Simulation summary

Compound & Symmetry & Case & Functional & Remark & Result & measured \\
\hline
ordered In$_{0.8}$Al$_{0.2}$P & Imm2, orthorhombic & - & DFT-PBE & - & maximum first-shell P–neighbour separation r$_{max}$ 2.583 angstrom & - \\
CaH$_4$ZnO$_4$ & - & two-dimensional crystal, biaxial in-plane strain ε = +0.5% & DFT-PBE & - & energy difference ΔE with respect to the unstrained lattice 0.066 meV/atom; mean normal membrane stress (tension positive) 0.341 N/m & - \\
LiInO$_2$ (lithium indium oxide) & I4$_1$/amd, tetragonal & +2% [001] uniaxial strain & PET-OMAD-S (machine-learned potential) & without LO-TO splitting & highest-frequency Γ mode without LO–TO splitting 563 cm^-1 & - \\
MgTaNbO6 & P-421m & -2.4% uniaxial strain along [001], other dimensions held & DFT (r2SCAN) & - & energy difference ΔE with respect to the unstrained lattice 8.742 meV/atom; applied uniaxial stress (σ > 0 for tension) -10.50 GPa & - \\
Al$_3$Ga$_2$InAs$_6$ & Cm, monoclinic & - & DFT-PBEsol & - & volume 23.8 Å^3/atom & - \\
In4BAlAs5P & Cm & - & PET-OMat-S (machine-learned potential) & - & modulus of rigidity (Hill average) 30.71 GPa; isotropic Young's modulus in the Voigt–Reuss–Hill (VRH) scheme 78.39 GPa; ν (Hill average) 0.276; hardness (Vickers, empirical estimate) 4.638 GPa; polycrystalline longitudinal sound velocity 4.461 km/s; shear sound speed (polycrystalline) 2.481 km/s & - \\
B20 iron monosilicide & - & (001) biaxial strain, ε = -0.8% & DFT (r2SCAN) & - & calculated E$_g$^dir 0.314 eV & unstrained FeSi (cubic FeSi (B20), P213): smallest direct gap = 0.07 eV (single crystal, 7 K, spectroscopic ellipsometry) \\
CuFe & P4/mmm, tetragonal & - & WC & - & near-Fermi-level density of states (DOS, window half-width ≈ 0.2 eV) 0.625 states/eV per atom; degree of spin polarisation around E$_F$ -34.48 %; maximum spin magnetic moment on a single atom 2.511 μ_B & Fe0.5Cu0.5 (alloy, Fm-3m): ordered moment = 2.35 μB (for Fe, low-temperature saturation magnetization) \\
open-framework silicon (Si24) & - & (001) biaxial strain, ε = -1.5% & SCC-DFTB (tight binding) & - & calculated E$_g$^dir 1.674 eV & unstrained Si (Cmcm): smallest direct gap = 1.51 eV (single crystal, optical absorption) \\
ordered HfS$_{1.5}$Se$_{0.5}$ & Cm, monoclinic & - & PBE+D3(BJ) & - & average distance from the Hf site to its 6 nearest neighbors 2.594 angstrom & - \\
Ge2SeTe & P4/mmm & - & DFT (LDA) & - & elastic constant C$_{44}$ 31.42 GPa; ν (Hill average) 0.188; polycrystalline longitudinal sound velocity 4.556 km/s; shear sound speed (polycrystalline) 2.824 km/s; θ$_D$ from the mean sound velocity 324.5 K & - \\
Al$_2$Ga$_2$N$_3$P & P3m1, trigonal & - & PET-OMat-S (machine-learned potential) & - & modulus of rigidity (Hill average) 76.82 GPa; isotropic Young's modulus in the Voigt–Reuss–Hill (VRH) scheme 194.2 GPa; elastic constant C$_{11}$ 233.8 GPa; elastic constant C$_{12}$ 85.62 GPa; elastic constant C$_{13}$ 78.65 GPa; elastic constant C$_{33}$ 282.6 GPa & - \\